DFT results

- Ga₈P₂As₄BiSb (space group I4̄2m): GFN1-xTB (tight binding) volume 25.7 Å³ per atom
- YSi₂ (yttrium disilicide) (space group C2/m): PET-MAD-S 1.6 (machine-learned potential) volume 19.9 Å³ per atom; vs observed: YSi2 (P6/mmm): volume = 17.71 Å³/atom (diffraction)
- Fe5Al3 (space group Cmmm), -0.75% uniaxial strain along [001]: DFT (LDA) volume 10.7 Å³ per atom
- LaMnSi₂ (lanthanum manganese silicide) (space group Cmcm): DFT-r2SCAN (remark: doubtful: the cell isn't fully relaxed) volume 18.7 Å³ per atom; vs observed: volume = 18.86 Å³/atom (293 K, diffraction)
- β-CuCNS (space group R3m), -3% biaxial strain in the (10-10) plane: DFT-HSE06 volume 17.6 Å³ per atom; vs observed: unstrained CuCNS (Pbca): volume = 16.53 Å³/atom (diffraction)
- NiAs-type AlAs (space group P63/mmc), -2% biaxial strain in the (0001) plane: DFT-r2SCAN volume 17.6 Å³ per atom; vs observed: unstrained AlAs (F-43m): volume = 22.67 Å³/atom (diffraction)
- SiC (carborundum) (space group P4̄m2): DFT-r2SCAN volume 10.6 Å³ per atom; vs observed: SiC (R3m): volume = 10.36 Å³/atom (diffraction)
- Ru-Pd compound RuPd₃ (space group Pm3̄m): LAK volume 15.7 Å³ per atom